First-principles data

[PBE+D3(BJ)] KCuH2O2 (space group C2): mass density = 2.677 g/cm3, average nearest-neighbor distance ⟨dNN⟩ = 1.399 Å, lattice constant a = 7.302 Å, c lattice constant = 3.966 Å, conventional unit cell angle β = 107.1 deg, average of the 2 shortest interatomic distances from the Cu site = 1.828 Å
[rev-vdW-DF2] GaBNSb (space group Pmm2): density of states N(E) averaged over approximately EF ± 0.2 eV = 0.207 states/eV per atom
[GGA-PBE] K2NaCl3 (space group P-3m1): lowest Γ-point phonon frequency excluding acoustic modes (imaginary reported as negative) = 71.03 cm-1, average electronic part of the relative permittivity = 2.363, isotropically averaged refractive index n(λ → ∞) = 1.537, double refraction (ne − no) = 0.003
[GW (G0W0 from PBE)] ordered Hf0.5Zr0.5S2 (space group P-3m1), (0001) in-plane biaxial strain of +1.5%: calculated band gap = 1.64 eV
[SevenNet-0 (machine-learned potential)] In5GaN4As2 (space group P31m): V/N = 19.0 Å3/atom
[GGA-PBE] Hg4SSe2Te (space group P3m1): bulk modulus B = 41 GPa
[GGA-PBEsol] In2GaFeTe6 (space group P-6m2): formation enthalpy = -0.04 eV/atom
[rVV10] WSnTe4 (space group P3m1): density of states N(E) averaged over approximately EF ± 0.2 eV = 0.663 states/eV per atom
[GFN1-xTB (tight binding)] SC16 GaAs (space group Pa-3), at 3 GPa: V/N = 21.0 Å3/atom; vs lab value: GaAs (F-43m) at ambient pressure: volume = 22.59 Å³/atom (diffraction)
[GGA-PBE] CoNi3Si8 (space group Pmmm): V/N = 13.2 Å3/atom
[MACE-MPA-0 (machine-learned potential)] beta-Fe2PO5 (space group I41/amd), (001) plane strained biaxially by +2%, remaining dimensions unchanged: elastic strain energy = 5.202 meV per atom, average in-plane stress (σxx + σyy)/2 (tensile > 0) = 4.840 GPa
[GGA-PBEsol] InGa2P3 (space group Imm2), under an applied pressure of 8 GPa: static εr = 12.2
[PET-MAD-S 1.6 (machine-learned potential)] WTa3N2 (space group Imm2): formation enthalpy = -0.75 eV/atom
[GGA-PBEsol] NiCuAl (space group F-43m): V/N = 13.8 Å3/atom
[SevenNet-0 (machine-learned potential)] MnAuCoNi5 (space group Pmmm): formation enthalpy = 0.06 eV/atom
[GGA-PBEsol] ZrGeO4 (space group P21/m), under an applied pressure of 6 GPa (remark: doubtful: it relaxed to a cell whose proportions differ from the given one's by over 8%): V/N = 10.7 Å3/atom; vs lab value: ZrGeO4 (I41/a) at ambient pressure: volume = 10.41 Å³/atom (diffraction)
[GGA-PBEsol] Li2GeMoS6 (space group R-3): formation enthalpy = -0.50 eV/atom
[r2SCAN meta-GGA] rutile SnO2, under uniaxial strain of +1.5% in the [100] direction: elastic strain energy = 1.071 meV per atom, uniaxial stress (tension positive) = 2.067 GPa
[GGA-PBE] Mn2PBr (space group R3m) (remark: not the ground state; doubtful): formation enthalpy = -0.03 eV/atom
[GGA-PBEsol] Cs2Cu2TiSe4 (space group P42/mcm), -3% biaxial strain in the (001) plane: V/N = 25.5 Å3/atom; vs lab value: unstrained Cs2Cu2TiSe4 (P42/mcm): volume = 27.08 Å³/atom (153 K, diffraction)
[Stillinger-Weber (force field)] CdZn3S2Te2 (space group Cmm2), -2% biaxial strain in the (010) plane: elastic strain energy = 8.566 meV per atom, average in-plane stress (σxx + σyy)/2 (tensile > 0) = -2.789 GPa
[MACE-MPA-0 (machine-learned potential)] ordered CdS0.5Te0.5 (space group P3m1), (0001) in-plane biaxial strain of +4.5%: lowest Γ-point phonon frequency excluding acoustic modes (imaginary reported as negative) = 34.05 cm-1
[MACE-MPA-0 (machine-learned potential)] ScBi2FeO6 (space group R3): V/N = 13.7 Å3/atom
[r2SCAN meta-GGA] Sc3Ga2AlN6 (space group Cm), (100) in-plane biaxial strain of +0.8%: calculated band gap = 2.76 eV